DFT results

With GFN1-xTB (tight binding), we obtain for tetragonal B<sub>2</sub>AsP [P-4m2, tetragonal] (2 + 2 superlattice) a mean atomic volume of 12.5 Å3/atom. With r2SCAN, we obtain for chalcopyrite CdSnAs2 [I-42d] a mean atomic volume of 28.4 Å3/atom. Calculations on hexagonal ZrTa<sub>2</sub>C [P6<sub>3</sub>/mmc, hexagonal] with HSE12s+SOC yield a mean atomic volume of 16.1 Å3/atom. With HISS, we obtain for rhombohedral Ga<sub>3</sub>Al<sub>2</sub>NSb<sub>4</sub> [R3m, rhombohedral] a mean atomic volume of 25.2 Å3/atom. Calculations on tetragonal Sc<sub>2</sub>GaAlN<sub>4</sub> [P4/mmm, tetragonal] (at 1.5 GPa) with BEEF-vdW yield a mean atomic volume of 10.5 Å3/atom. Calculations on hexagonal silicon carbide (SiC) [P-6m2, hexagonal] (at 1 GPa) with GFN1-xTB (tight binding) yield a mean atomic volume of 15.2 Å3/atom. As measured, SiC (R3m) at ambient pressure has a volume of 10.35 Å³/atom (diffraction). With LDA, we obtain for Mg3CdSSeTe2 [Cm] a mean atomic volume of 28.6 Å3/atom. Calculations on Mn2P [I4/mcm] with MS-PBEl yield a mean atomic volume of 10.6 Å3/atom. Measurements on Mn2P (P-62m) find a volume of 12.26 Å³/atom (diffraction).